At the HISS level, Ga3Al2P2Sb3 in R3m shows a calculated min. direct gap of 1.269 eV. According to HISS, Pb3MgS3Se in R3m has a calculated min. direct gap of 1.321 eV. According to HSE06+D3(BJ), Sn3TeSe8 in R-3m ([11-20], [0001] shear strain component = +0.75%) (remark: doubtful: the gap is so narrow that the bands may be crossed or inverted) has a calculated min. direct gap of 0.967 eV. According to MS2, ZrRu2Sn in Fm-3m (biaxially strained by -0.5% in the (001) plane) has a calculated min. direct gap of 0.275 eV. According to GW (G0W0 from PBE), half-Heusler TiPtGe in F-43m (biaxially strained by +3% in the (110) plane) has a calculated min. direct gap of 1.760 eV. According to HISS+SOC, Sr2SSe in R-3m has a calculated min. direct gap of 4.011 eV. At the DD-RSH-CAM level, AgGaGeO4 in I-4 shows a calculated min. direct gap of 5.472 eV. At the r²SCAN level, Si2C3 in I-4m2 shows a calculated min. direct gap of 1.918 eV. At the HSE level, Mg2ZnO3 in I4/mmm shows a calculated min. direct gap of 5.186 eV. According to HSE12, ordered MgSe0.5Te0.5 in R3m (biaxially strained by -1.2% in the (0001) plane) has a calculated min. direct gap of 2.844 eV, a strain energy per atom of 2.171 meV per atom and an avg. in-plane stress (+ = tension) of -0.971 GPa. At the GGA-PBEsol level, ordered Sr0.25Ca0.75S in P4/mmm ([110] axis strained uniaxially by -1.5%) shows a calculated min. direct gap of 2.142 eV. According to GGA-PBEsol, In2AlN3 in I-4m2 (+1.5% biaxial strain in the (001) plane, other dimensions held) has a calculated min. direct gap of 0.383 eV. At the GW (G0W0 from r2SCAN) level, Hg2Mg2S3Se in Pmm2 (on the lattice of Cd2Mg2S3Se) shows a calculated min. direct gap of 1.961 eV. According to HSE06+D3(BJ), CdS (cadmium monosulfide) in P3221 (constrained to the HgS lattice) has a calculated min. direct gap of 1.750 eV. Experiment gives unstrained CdS (P63mc) a band gap of 2.4 eV (bulk). According to HSE, RbBC in P63/mmc has a calculated min. direct gap of 1.134 eV. According to HSE, Mg3Zn2Se2Te3 in Imm2 has a calculated min. direct gap of 2.564 eV. At the r²SCAN level, RbHS (rubidium bisulfide) in Cmcm (constrained to the KHS lattice) shows a calculated min. direct gap of 3.870 eV. According to HSE, MgCu2SiSeTe3 in Cm (biaxially strained by +0.75% in the (001) plane) has a calculated min. direct gap of 1.632 eV, a strain energy per atom of 0.603 meV per atom and an avg. in-plane stress (+ = tension) of 0.478 GPa. At the DD-r2SCANH level, wurtzite beryllium selenide shows a calculated min. direct gap of 5.594 eV. Experiment gives BeSe (zincblende, F-43m) a smallest direct gap of 5.5 eV (direct gap at zone centre). At the HSE level, LaBiO2Te in I4mm (constrained to the LaYO2Te lattice) shows a calculated min. direct gap of 2.016 eV. According to r²SCAN, BiInS3 in P21/m (+1.6% biaxial strain in the (010) plane) has a calculated min. direct gap of 2.001 eV. As measured, BiInS3 (Pnma) has a band gap of 1.3 eV (film, 500 nm, optical absorption). According to revTPSS, Al2BAs2Sb in Imm2 (on the lattice of Ga2BAs2Sb) has a calculated min. direct gap of 1.347 eV. According to DD-r2SCANH+SOC, Ca2Y2AgAuSe2Te4 in Amm2 (constrained to the Sr2Y2AgAuSe2Te4 lattice) has a calculated min. direct gap of 1.701 eV. At the HSE level, rock salt strontium monoxide ([110] axis strained uniaxially by +0.5%) shows a calculated min. direct gap of 4.875 eV. When unstrained SrO (NaCl structure, Fm-3m) is measured, the smallest direct gap is 5.79 eV (2 K, at X). At the WC level, B4 magnesium selenide shows a calculated min. direct gap of 2.499 eV. Measurements on MgSe (zinc blende, F-43m) find a band gap of 4.05 eV (300 K). At the HSE level, AuGaSe2 in R-3m (constrained to the AuAlSe2 lattice) shows a calculated min. direct gap of 1.298 eV. At the DD-r2SCANH level, Na2SrPbCl6 in R3 (on the lattice of Na2SrPbBr6) shows a calculated min. direct gap of 7.295 eV. At the sX-LDA level, NaBiHf2O6 in Imm2 shows a calculated min. direct gap of 4.276 eV. At the HSE level, Hg2Cd3S4Se in R3m shows a calculated min. direct gap of 0.756 eV. According to HSE, Cd2SiTe4 in I-42m (constrained to the Mg2SiTe4 lattice) has a calculated min. direct gap of 2.392 eV. According to GGA-PBEsol, ordered AlAs0.5Sb0.5 in I-42d (biaxially strained by +2.4% in the (001) plane) has a calculated min. direct gap of 0.912 eV. At the GW (G0W0 from HSE06) level, SrPdCl6 in R-3 shows a calculated min. direct gap of 3.890 eV.